| compound | symmetry | system | functional | remark | result | experiment |
|---|---|---|---|---|---|---|
| BaHfN₂ | R3m, #160 | - | PW91 | - | volume 20.1 Å³/atom | - |
| HfVMo₂ | P2/m, #10 | - | GGA-PBEsol | - | theoretical band gap 0.00 eV | - |
| MgGeN₂ | R3̄m, #166 | -1% biaxial strain parallel to (0001) | GGA-PBE | - | mean electronic relative permittivity 5.995; long-wavelength refractive index (mean over directions) 2.449; birefringence (extraordinary less ordinary index) -0.176 | - |
| ZnGa₂SiO₆ | I4/m, #87 | - | PBE0@PBE | - | theoretical band gap 2.88 eV | - |
| TiCu | P6̄m2, #187 | - | EAM (force field) | doubtful: it relaxed to a cell whose proportions differ from the given one's by over 8% | elastic constant C44 37.01 GPa; Poisson's ratio (Hill average) 0.345; longitudinal speed of sound in a polycrystal 4.794 km/s; transverse speed of sound in a polycrystal 2.334 km/s; elastic Debye temperature 316.1 K | Cu0.5Ti0.5 (alloy, amorphous): Debye temperature = 326 K (calorimetric, melt-spun ribbon, from low-temperature T^3 term, pulse calorimetry); TiCu (amorphous): Poisson's ratio = 0.36 (293 K) |
| W2Si3Ge | Amm2 | +1.6% biaxial strain in the (001) plane | PET-MAD-S 1.6 (machine-learned potential) | - | volume 14.1 Å³/atom | - |
| MgSiSb2 | R3m | - | GGA-PBEsol | - | volume 30.4 Å³/atom | - |
| WTiV₂O₈ | Pm, #6 | - | WC | - | formation energy -2.61 eV/atom | - |
| ordered Mg₀.₅Zn₀.₅SnO₂ | P4mm, #99 | - | LDA | - | mean electron effective mass 0.37 m_e | - |
| Ga₂AlSb₃ | I4̄m2, #119 | +2.25% shear, axes [110] and [001] | PET-OMAD-S (machine-learned potential) | - | energy relative to the unstrained cell 1.649 meV/atom; shear stress 0.810 GPa | - |
| ZnGeTi₂O₆ | R3, #146 | -1% biaxial strain parallel to (0001) | GGA-PBE | - | theoretical smallest direct gap 1.918 eV | - |
| SnSiO4 | Imm2 | - | HSEsol | - | theoretical band gap 4.64 eV | - |
| Ge2SiN4 | I-42d | +2% biaxial strain in the (001) plane, other dimensions held | GGA-PBEsol | doubtful | hole mass (harmonic mean over directions) 1.484 m_e | - |
| ordered CdSe₀.₄Te₀.₆ | I4̄m2, #119 | - | GGA-PBEsol | without LO-TO splitting | highest zone-center phonon frequency 179 cm-1 | - |
| ordered LiTa₀.₅Nb₀.₅S₃ | R3, #146 | +1% biaxial strain parallel to (0001) | GGA-PBE | without LO-TO splitting | highest zone-center phonon frequency 439 cm-1 | - |
| HfGeO4 | P321 | at 0.5 GPa | r²SCAN | - | volume 20.9 Å³/atom | HfGeO4 (I41/a) at ambient pressure: volume = 10.34 Å³/atom (diffraction) |